With DFT-r2SCAN, we obtain for Cu2ZnSnS4 [I-42m] a modulus of rigidity of 31.9 GPa, a modulus of elasticity of 84.1 GPa, a Poisson's ratio σ of 0.32, a density of 4.60 g cm⁻³, a hydrostatic bulk modulus of 77.4 GPa and a universal anisotropy of 0.94. In the lab, Cu2ZnSnS4 (I-42m) shows a density of 4.54 g/cm³ (kesterite, powder, measured density, not X-ray, direct density measurement). In the lab, Cu2ZnSnS4 (ordered kesterite, I-4) shows a bulk modulus of 74 GPa (300 K, high-pressure powder XRD).